Computed values

Formula	Symmetry	Case	observed	Theory	Remark	Result
copper tin telluride (Cu2SnTe3)	Imm2, #44	(101) surface plane	-	r2SCAN	-	adsorption energy of H by r2SCAN 0.14 eV; adsorption energy of CH3 by r2SCAN 0.61 eV; adsorption energy of H less that of CH3 by r2SCAN -0.48 eV
ZrGeTe	P4/nmm, #129	-	-	r²SCAN+rVV10	-	energy of formation -0.92 eV per atom
scandium tungsten nitride (ScWN3)	C2/c, #15	-	-	r2SCAN	-	shear modulus 56 GPa; Young's modulus 146 GPa
Sc3OsC4	Immm	-	-	r2SCAN	-	energy of formation -0.55 eV per atom
Y18Cu6TiSi5S42	R3	(01-12) surface	-	r2SCAN	perhaps lowered by a distortion	surface energy 0.72 J/m²
Nb-Be-Al compound Nb2Be3Al	P63/mmc, #194	(0001) surface plane, slab: large	-	r2SCAN	-	adsorption energy of S by r2SCAN -2.76 eV
KCu4(PO4)3	P-1	-	volume 11.85 Å³/atom (diffraction)	r2SCAN	-	volume 11.9 Å³ per atom
Ti2Mo4Si5	Ibam	-	-	r2SCAN	-	net moment 0.00 μB per atom
zirconium titanium nitride (ZrTi4N6)	Cmcm, #63	iron interstitial	-	r2SCAN	-	binding energy of one added Fe atom -1.59 eV; volume that one added Fe atom takes up 9.3 Å³; change of the cell's net moment with one Fe atom added 1.95 μB
normal spinel dimagnesium titanate	Fd-3m, #227	NM calculation	Mg2TiO4 (Fd-3m): formation enthalpy -2164 kJ/mol, or -3.2046 eV/atom (298 K)	r2SCAN	-	energy of formation -3.16 eV per atom
AlSiTe	R-3m, #166	-	-	DD-r²SCANH with spin-orbit coupling	-	calculated band gap 1.84 eV
Na2PtH2F8	C2/m, #12	-	-	r2SCAN	-	net moment 0.00 μB per atom
CaGaN	P4/nmm	neutral N vacancy, N-rich	-	r2SCAN	-	defect formation energy 1.42 eV
Cu2CdSiSe4	Pmn21	-	-	r²SCAN+rVV10, averaged at 300 K	-	mean hole mass 0.80 mₑ
Ag-Cd-In compound Ag3CdIn	P21/m, #11	(010) surface plane	-	RPA, on RPBE's structures	relaxed again to a volume 9% larger than its try's	adsorption energy of OH in the RPA 0.13 eV
magnesium mercury telluride (MgHgTe2)	R3m, #160	antimony substitutional on tellurium	-	the study of a defect (r²SCAN+rVV10, against HSE06's band edges)	-	defect's formation energy in mid-gap, under the growth that favours it 0.92 eV
BiSc3S6	P21/m	Ru on Sc's site	-	the study of a defect in HSE06 (with r²SCAN's lattice and size correction)	-	defect's donor level by HSE06, below the conduction-band bottom 1.83 eV; defect's acceptor level by HSE06, above the valence-band top 1.15 eV; defect's deepest level by HSE06, from the nearer band edge 1.15 eV
mercury tantalum oxide (HgTa2O6)	Pbcn, #60	-	-	r²SCAN+rVV10	-	shear modulus 43 GPa; Young's modulus 116 GPa
Sc3Rh3SiP2	P-62m	-	-	r2SCAN	-	shear modulus 81 GPa; Young's modulus 209 GPa
K-Au-Bi compound K2AuBi	Cmcm, #63	(100) surface plane	-	r²SCAN+rVV10	-	semilocal electron affinity 0.82 eV; semilocal ionisation energy 2.02 eV
lithium fluoride (Li4F3)	P4/nmm, #129	-	-	r2SCAN	-	shear modulus 25 GPa; Young's modulus 62 GPa
Rh4GeSb3	Pm, #6	-	-	r²SCAN+rVV10	-	shear modulus 69 GPa; Young's modulus 180 GPa
zinc palladium platinum oxide (ZnPdPt2O6)	Cmmm, #65	neutral missing oxygen atom	-	r2SCAN	-	change of the net moment by a vacancy 0.00 μB
magnesium zinc sulfide (MgZnS2)	Pmn21, #31	-	-	r²SCAN+rVV10	-	net moment 0.00 μB per atom